| formula | space group | case | theory | remark | result | experiment |
|---|---|---|---|---|---|---|
| monoclinic Hg₃ZnS₃Te | Pm, #6 | - | Stillinger-Weber (force field) | - | V/N 26 Å3/atom | - |
| tetragonal ordered NaBr₀.₂I₀.₈ | I4/mmm, #139 | - | mBEEF | - | direction-averaged hole mass mh (harmonic mean) 1.152 mₑ | - |
| rhombohedral ordered Cs₀.₅K₀.₅H | R3m, #160 | - | SevenNet-0 (machine-learned potential) | - | heat of formation -0.2 eV/atom | - |
| Fe4CoSn | P4/mmm | - | DFT-LDA | - | net spin moment 1.7 μB per atom | - |
| orthorhombic ordered PbSi₀.₅Ge₁.₅ | Imm2, #44 | fixed Sn₂SiGe₃ cell | SOGGA11 | - | density of states N(E) averaged over approximately EF ± 0.2 eV 0.245 states/eV per atom | - |
| tetragonal Ta₂CrRu | P4/mmm, #123 | - | optB88-vdW | - | frequency of the lowest Γ-point optical mode (negative values denote imaginary frequencies) 96.77 cm-1 | - |
| tetragonal TiPt₄Al₃ | I4/mmm, #139 | - | HSEsol | without LO-TO splitting | highest phonon wavenumber at q = 0 (without LO–TO splitting) 400 cm-1 | - |
| tetragonal MoZnAl₂ | I-4m2, #119 | - | GGA-PBEsol | - | Voigt–Reuss–Hill shear modulus 107.2 GPa; VRH Young's modulus 259.9 GPa; single-crystal elastic constant C11 262.4 GPa; single-crystal elastic constant C12 133.8 GPa; single-crystal elastic constant C13 66.23 GPa; single-crystal elastic constant C33 296.6 GPa | - |
| tetragonal Ga₄CO₄ | I-4, #82 | - | GGA-PBEsol | - | calculated lowest direct band-gap energy E_dir 2.091 eV | - |
| Ta4CoSi | I422 | -0.8% uniaxial strain along [110] | GGA-PBEsol | - | V/N 15 Å3/atom | - |
| rhombohedral Pb₅Sn₃Se₈ | R-3m, #166 | - | HSE | - | heat of formation -0.5 eV/atom | - |
| tetragonal Pd₃Ag | I4/mmm, #139 | - | HSE | - | density of states N(E) averaged over approximately EF ± 0.2 eV 0.748 states/eV per atom; average Fermi velocity 4.139 10⁵ m/s | - |
| monoclinic Ra₂AsPH₂ | Pm, #6 | - | PET-MAD-S 1.6 (machine-learned potential) | - | enthalpy of mixing ΔH_mix from the R3m end members RaAsH and RaPH 4.540 meV/atom | - |
| rhombohedral Si₅CGe₄ | R3m, #160 | - | r²SCAN | - | a-axis lattice constant 3.776 Å; cell parameter along the c axis 46.37 Å; theoretical density 3.854 g/cc; average nearest-neighbour interatomic distance 2.246 Å; shortest Ge–neighbor distance in the first coordination shell 2.341 Å; largest Ge–ligand distance in the first coordination shell 2.391 Å | - |
| cubic FrKTiCl₆ | F-43m, #216 | - | GGA-PBEsol | - | heat of formation -1.9 eV/atom | - |
| Cu2ZnSnSe4 | I-42m | -1.6% uniaxial strain along [110] | GGA-PBEsol | - | V/N 23 Å3/atom | unstrained Cu2ZnSnSe4 (I-42m): volume = 22.93 Å³/atom (diffraction) |
| trigonal AlB₇N₈ | P3m1, #156 | biaxially strained by +0.5% in the (0001) plane | PET-OMat-S (machine-learned potential) | - | orientation-averaged phonon thermal conductivity at room temperature 212.9 W/(m·K); basal-plane (⊥ c) lattice thermal conductivity at room temperature 275.8 W/(m·K); phonon thermal conductivity along the c-axis at room temperature 87.13 W/(m·K); isotropic average of the lattice thermal conductivity tensor at room temperature in the absence of isotopic disorder 277.9 W/(m·K) | - |
| orthorhombic FeAl | Imma, #74 | at 4 GPa | PBEsol+DMFT | doubtful: the cells may differ in a second way, such as a distortion that only some of them made, so their differences needn't come from the stated change | maximum long-time d-shell magnetic moment in the paramagnetic phase 1.011 Bohr magnetons; instantaneous d-shell moment (maximum over sites) 1.933 Bohr magnetons; effective mass enhancement 2.678 | - |
| tetragonal SrCu₂SiS₄ | I-42m, #121 | biaxially strained by +1.2% in the (001) plane | GGA-PBEsol | doubtful | mean clamped-ion dielectric constant 7.505; isotropically averaged refractive index n(λ → ∞) 2.739 | - |
| trigonal Be₃ZnS₃Se | P3m1, #156 | - | M06-SX | - | calculated energy band gap 4.3 eV | - |
| orthorhombic Cd₂HgZnSe₄ | Amm2, #38 | - | r²SCAN | without LO-TO splitting | highest phonon wavenumber at q = 0 (without LO–TO splitting) 193 cm-1 | - |
| cubic NiSi₂ | Fm-3m, #225 | biaxially strained by -2.25% in the (110) plane | HSE | - | density of states N(E) averaged over approximately EF ± 0.2 eV 0.230 states/eV per atom; average Fermi velocity 7.340 10⁵ m/s; strain-induced change in total energy 8.530 meV/atom; mean biaxial stress (tension positive) -5.063 GPa | - |
| orthorhombic Ca₂BiSb₂ | Immm, #71 | +2.4% equibiaxial strain in (100), other strain components zero | r²SCAN | - | frequency of the lowest Γ-point optical mode (negative values denote imaginary frequencies) 59.28 cm-1 | - |
| tetragonal NaTlTe₂ | P-4m2, #115 | - | PBEsol+D3(BJ) | - | V/N 37 Å3/atom | - |